Simulation summary

Formula; Space group; System; Theory; Remark; Calculated band gap [eV]; experiment
hexagonal K5AuPBi; P6_3mc; -; HSE06@PBE; -; 1.10; -
orthorhombic ordered Cd0.5Zn0.5O; Pmc2_1; P1-ordered, unlike-pair fraction 67%; mBJ; -; 1.77; -
LiAlCl4; -; ultrathin sheet; r2SCAN; -; 5.37; -
trigonal Ga3P2As; P3m1; in the unit cell of Al3P2As; PBE0; -; 2.78; -
orthorhombic PdPtTe2; Pmmm; +3% [001] uniaxial strain; WC; -; 0.00; -
hexagonal Mn3Fe3Pb2; P-6m2; -; PBE; -; 0.00; -
orthorhombic BaPbSn2O6; Imm2; -; PBEsol; -; 1.36; -
Sc2Ge2O5; P-3m1; -; r²SCAN+rVV10; -; 1.11; -
tetragonal KIn2CP; P4mm; (110) in-plane biaxial strain of -2.25%, no out-of-plane cell relaxation; LDA; doubtful: it relaxed to a cell whose proportions differ from the given one's by over 8%; 0.00; -
tetragonal PbTiO3; P4mm; +2.4% [110] uniaxial strain; HSE06; -; 2.84; -
tetragonal Fe7Co4Ni3; P4/mmm; P = 16 GPa; r²SCAN+rVV10; -; 0.00; -
LiCrSi2O6 pyroxene; C2/c; ferromagnetic order; r²SCAN+rVV10; -; 3.04; -
Al2SeS; P-6m2; -; HSE06@PBE; -; 1.91; -
14H-SiC; P3m1; +1.6% biaxial strain in the (0001) plane, other dimensions held; PBEsol; -; 1.64; unstrained SiC (α, P63mc): band gap 3.1 eV (0 K)
HfPtS4; -; ultrathin sheet; HSE06@PBE; -; 1.63; -
trigonal CaMg2As2; P-3m1; -; LDA; -; 1.19; -
Ga3AlAs2Sb2; Pmm2; -; AM05; doubtful: the gap is so narrow that the bands may be crossed or inverted; 0.11; -
BiSb3Te6; -; ultrathin sheet; HSE06; -; 1.09; -
monoclinic SnGeSiSe6; P2; -; PW91; -; 0.35; -
trigonal ScInAlN3; P3m1; -3% [1-100] uniaxial strain; HSE06; -; 2.79; -
half-Heusler TiNiSi; -; -; WC; -; 0.79; -
cubic BaSrZrSnO6; F-43m; -; PBE0@PBE; -; 6.81; -
AgP2BiS6; -; sheet, on the lattice of AgP2BiSe6; HSE06+D3(BJ); doubtful: a control may not isolate what it is meant to, or may not be quite as described; 3.02; -
monoclinic TiSi2O6; C2; -; r2SCAN; -; 4.76; -
Sb2STe2; -; sheet, +1.5% biaxial strain in its plane; PBEsol; -; 0.80; -
cubic Mg2Sn; -; P = 8 GPa; r²SCAN0; -; 1.15; Mg2Sn (antifluorite, Fm-3m) at ambient pressure: band gap 0.21 eV (298 K)
monoclinic ordered Hf0.25Ti0.75O2; P2/m; (001) in-plane biaxial strain of -1.5%, no out-of-plane cell relaxation; PBEsol; -; 2.04; -
orthorhombic ordered Sn0.5Si0.5O2; Cmmm; -; r²SCAN+D3(BJ); -; 2.51; -
monoclinic HfPtSe4; C2/m; (100) in-plane biaxial strain of +2%, no out-of-plane cell relaxation; HSEsol; -; 0.61; -
triclinic ordered ZrBr2.5Cl1.5; P1; (010) plane strained biaxially by -2.4%; LDA; -; 2.50; -
rhombohedral ordered PbS0.5Se0.5; R-3m; -; GW (G₀W₀@PBEsol); -; 0.82; PbS0.5Se0.5 (alloy, Fm-3m): band gap 0.33 eV (300 K)
BaPbHf2O6; P4/mmm; -3% biaxial strain in the (001) plane; PBE0@PBE; -; 5.45; -